WMo5 (P2/m), (100) surface, 5.4 Å film
functional: DFT-LDA
E<sub>vac</sub> − E<sub>F</sub>: 3.77 eV

NbLi<sub>3</sub>Te<sub>2</sub>S<sub>2</sub> (Cmm2, no. 35)
functional: DFT (PBEsol)
K<sub>0</sub>: 11 GPa

K<sub>3</sub>B<sub>2</sub>Nb<sub>3</sub>O<sub>12</sub> (P31m, no. 157)
functional: DFT-LDA
theoretical largest eigenvalue gap in the neighborhood of the Fermi level: 2.321 eV
theoretical occupied-unoccupied gap: 2.321 eV

AlLiO<sub>2</sub> (P4<sub>1</sub>2<sub>1</sub>2, no. 92), (001) facet, 9.4 Å film
functional: DFT-LDA
remark: doubtful: it includes the strain energy of another functional's geometry
γ<sub>surf</sub>: 1.83 J m⁻²

α-SnO, 2D sheet, 2 layers
functional: rev-vdW-DF2
electron affinity (EA): 3.55 eV
experiment: SnO (P4/nmm): electron affinity = 3.8 eV (printed film about 4 nm thick, UPS)

ordered Ga<sub>0.2</sub>Al<sub>0.8</sub>P (R3m, no. 160), (11-20) facet, 5.8 Å film
functional: PBEsol+D3
electron affinity (EA): 5.10 eV

wurtzite GaSb, (10-10) facet, 11.4 Å film
functional: MACE-MPA-0+D3(BJ) (machine-learned potential)
γ<sub>surf</sub>: 0.59 J m⁻²

In2GaAlSb3As (Pmm2, #25)
functional: PET-OMat-S (machine-learned potential)
polycrystalline longitudinal sound velocity: 3.860 km/s
shear sound speed (polycrystalline): 2.164 km/s
Debye temperature (elastic): 227.0 K

PtZrSi (Pnma, no. 62), (010) facet, 7.8 Å film
functional: PET-OMat-S (machine-learned potential)
γ<sub>surf</sub>: 2.14 J m⁻²

ordered Hf<sub>0.5</sub>Ti<sub>0.5</sub>O<sub>2</sub> (P-42<sub>1</sub>m, no. 113), (100) facet, 9.3 Å film
functional: DFT-LDA
mean nearest-neighbour distance: 1.880 Å
z<sub>max</sub> − z<sub>min</sub> of the slab's atomic positions: 9.016 Å
minimum interatomic distance: 1.801 Å

ordered Cd<sub>0.25</sub>Hg<sub>0.75</sub>Te (P-43m, no. 215)
functional: PBE+D3(BJ)
atomic volume: 34.1 Å3/atom

V<sub>3</sub>WS<sub>4</sub>Te<sub>4</sub> (P3m1, no. 156), I atom occupying a Te lattice site (site 3 of 4), 25% I
functional: DFT-LDA
electronic DOS in a window of about ±0.4 eV centered on the Fermi energy: 0.464 states/eV per atom
spin polarisation near the Fermi level: -21.47 %
total magnetization of the cell: 1.521 Bohr magnetons
maximum local spin moment: 0.839 Bohr magnetons

Ti<sub>2</sub>ZrHfO<sub>8</sub> (P2, no. 3)
functional: DFT (PBEsol)
atomic volume: 12.7 Å3/atom

Ge<sub>2</sub>Si (P3m1, no. 156), neutral Ge antisite on the Si site (site 1 of 2), 24-atom cell, Ge-rich
functional: DFT (PBE)
remark: doubtful
defect formation enthalpy ΔH<sub>f</sub>: 0.05 eV

Cs8N2BrCl (F-43m)
functional: MACE-MPA-0 (machine-learned potential)
Γ-point frequency of the computational cell's topmost phonon branch: 278.4 1/cm

SnCd<sub>2</sub>O<sub>4</sub> (Pbam, no. 55)
functional: DFT (PBEsol)
atomic volume: 12.7 Å3/atom
experiment: volume = 12.51 Å³/atom (diffraction)